Computed values

Within B3LYP, Cu2InGaO4 (P2/m) (-3% uniaxial strain along [100], other dimensions held) is found to have a calculated lowest direct band-gap energy E_dir of 2.748 eV.

YInAl2O6 (P-3m1) was studied in HSE06 hybrid DFT, where its calculated lowest direct band-gap energy E_dir equals 4.638 eV.

Within r2SCAN meta-GGA, trigonal PbCd₂S₂Se (P3m1) is found to have a calculated lowest direct band-gap energy E_dir of 1.730 eV.

monoclinic YLuSi₂O₇ (C2) (-2.25% biaxial strain in (001), no Poisson relaxation) was studied in DFT (PBE), where its calculated lowest direct band-gap energy E_dir equals 5.101 eV.

raspite-type PbWO₄ ([100] axis strained by +1%, remaining dimensions unchanged) was studied in HSE06 hybrid DFT, where its calculated lowest direct band-gap energy E_dir equals 3.699 eV. In the lab, unstrained PbWO4 (P21/c) shows an optical gap of 3.75 eV (6 K, exciton band from reflectance with Kramers-Kronig analysis).

orthorhombic Ti₂N₂O (Cmc2₁) was studied in AM05, where its calculated lowest direct band-gap energy E_dir equals 2.163 eV.

Within DFT (PBE), monoclinic Mg₅Zn₂O₇ (C2/m) (+3% biaxial strain in (100), no Poisson relaxation) is found to have a calculated lowest direct band-gap energy E_dir of 2.441 eV.

Within GW (G0W0 from PBE), cubic perovskite BaTiO₃ ([110] axis strained by -2.4%, remaining dimensions unchanged) is found to have a calculated lowest direct band-gap energy E_dir of 3.031 eV. Experiment gives unstrained BaTiO3 (Pm-3m) a band gap of 3.41 eV (thermal gap from high-temperature equilibrium conductivity (above 600 C), conductivity minimum vs PO2).

Within HSE06@PBE, alpha-NaOH (Cmcm) is found to have a calculated lowest direct band-gap energy E_dir of 4.580 eV.

Within TPSS, monoclinic NiP₂ (C2/c) (remark: doubtful) is found to have a calculated lowest direct band-gap energy E_dir of 0.450 eV. Measurements on it find a band gap of 0.5 eV (monoclinic, polycrystal, thermal gap, extrapolated to 0 K, resistivity versus temperature).

Within HSE06@PBE, dolomite-type BaB₂SnO₆ (with the lattice vectors of SrB₂SnO₆) is found to have a calculated lowest direct band-gap energy E_dir of 6.505 eV.

GaAlN2 (Cm) (+2% biaxial strain in the (001) plane) was studied in HSE06@PBE, where its calculated lowest direct band-gap energy E_dir equals 3.789 eV.

B1 RbBr was studied in DFT (PBEsol), where its calculated lowest direct band-gap energy E_dir equals 4.219 eV. Experiment gives it a band gap of 7.2 eV.

trigonal CdAs₂O₆ (P3̄1m) was studied in WC, where its calculated lowest direct band-gap energy E_dir equals 2.135 eV.

Within PBE0, pre-perovskite PbTiO3 (I4/m) is found to have a calculated lowest direct band-gap energy E_dir of 4.372 eV.

rhombohedral CaTiO₃ (R3m) was studied in GLLB-SC, where its calculated lowest direct band-gap energy E_dir equals 5.092 eV. In experiments on CaTiO3 (orthorhombic perovskite, Pnma), the smallest direct gap is 3.5 eV (Gamma-Gamma, approximate).